Simulation summary

Task: estimate the DFT (r2SCAN) result for Cu3NbSSe3 [R3m, No. 160] (biaxially strained by -1% in the (11-20) plane).
Answer: cell parameter along the c axis 9.782 Å, crystallographic density Dx 5.247 g/cc, average nearest-neighbor distance 2.364 Å, shortest bond length from Cu to its first coordination sphere 2.311 Å, maximum distance from Cu to its first-shell neighbors 2.463 Å and lattice strain perpendicular to the (11-20) planes 0.643 %

Q: What does MACE-MPA-0 (machine-learned potential) give for CuOSZn [Pmmm, No. 47]?
A: The lowest zone-center optical phonon frequency (negative if imaginary) is -236.9 1/cm.

Task: estimate the r2SCAN+rVV10 result for SbScSeTe2 [R3m, No. 160] (biaxially strained by -1% in the (0001) plane) (remark: doubtful: so small a gap may close between the k-points).
Answer: calculated electronic band gap 0.04 eV

Q: What does DFT (PBEsol) give for Al3P2As [Imm2] (-1.5% uniaxial strain along [001])?
A: The cell length a is 3.938 Å, the b-axis lattice constant is 11.81 Å, the cell parameter along the c axis is 5.455 Å, the crystallographic density Dx is 2.851 g/cc, the average nearest-neighbor distance is 2.378 Å and the shortest bond length from P to its first coordination sphere is 2.366 Å.

Q: What does DFT (PBE) give for NbO8TaY2 [P2, No. 3] (+1.5% uniaxial strain parallel to [010])?
A: The average electron effective mass is 3.44 m_e.

Q: What does DFT-LDA give for LT-GePtTi (biaxially strained by -1% in the (111) plane)?
A: The calculated direct band gap is 1.732 eV.

Q: What does rev-vdW-DF2 give for NaAg4Sb2 [R-3m]?
A: The cell volume per atom is 23.1 A^3/atom.

Q: What does DFT (PBE) give for AlAs4BGa2 [Pm, No. 6] (-0.75% uniaxial strain parallel to [100])?
A: The average electron effective mass is 0.20 m_e.

Q: What does DFT (r2SCAN) give for Cd4S3Se3Zn2 [P3m1, No. 156]?
A: The average electron effective mass is 0.14 m_e.

Task: estimate the DFT (PBE) result for AlGaIn2S6 [R3, No. 146].
Answer: calculated electronic band gap 0.75 eV

Task: estimate the DFT (PBE) result for Al4AsP3 [Amm2, No. 38] (biaxially strained by +2% in the (001) plane).
Answer: static relative permittivity 10.9

Q: What does revPBE give for a 2D sheet of germanium(II) sulfide (remark: doubtful)?
A: The reciprocal of the direction-averaged inverse hole effective mass is 0.798 m_e.

Task: estimate the PBE+D4 result for sillimanite (Al2O5Si) [Pnma, No. 62].
Answer: average electron effective mass 0.43 m_e

Task: estimate the WC result for Ni2Ge3 [P-3m1] (remark: doubtful: it relaxed to a cell whose proportions differ from the given one's by over 8%).
Answer: electronic density of states near the Fermi level (within about 0.2 eV) 0.525 states/eV per atom

Q: What does DFT (PBE) give for thallium lead triiodide [Cmcm, No. 63] (+3% shear, axes [001] and [100])?
A: The average electron effective mass is 0.37 m_e.

Task: estimate the DFT (r2SCAN) result for B2 HgLa.
Answer: E_form -0.58 eV per atom

Q: What does rigid-ion Morse (force field) give for monoclinic ZrO2 [P21/c] (+3% biaxial strain in the (001) plane)?
A: The energy relative to the unstrained structure is 34.19 meV atom⁻¹ and the average in-plane stress (tensile positive) is 15.01 GPa.

Q: What does r2SCAN+rVV10 give for PtSTe [P3m1, No. 156]?
A: The calculated electronic band gap is 0.00 eV.

Q: What does DFT (PBE) give for GeNa4O6Si [Cm, No. 8] (at a pressure of 9 GPa)?
A: The cell volume per atom is 12.4 A^3/atom.

Task: estimate the PET-OMAD-S (machine-learned potential) result for WO3 [Pm-3m].
Answer: cell volume per atom 13.8 A^3/atom
As measured, WO3 (P21/c) has a volume of 13.24 Å³/atom (diffraction).

Task: estimate the DFT-LDA result for Cd3S4Zn [Pm, No. 6] (in the unit cell of Cd3ZnSe4).
Answer: reciprocal of the direction-averaged inverse hole effective mass 0.266 m_e

Task: estimate the vdW-DF2 result for Al2N3Sc [P3m1, No. 156] (+1.5% uniaxial strain parallel to [1-100]).
Answer: average electron effective mass 0.81 m_e

Task: estimate the GW (G0W0 from PBE) result for AsB3N2 [Cm, No. 8] (in the unit cell of B3N2P).
Answer: calculated electronic band gap 1.10 eV

Task: estimate the DFT (PBEsol) result for HfNbP2 [P63mc].
Answer: electronic density of states near the Fermi level (within about 0.4 eV) 0.451 states/eV per atom and E − E(P-6m2 ordering) 8.110 meV atom⁻¹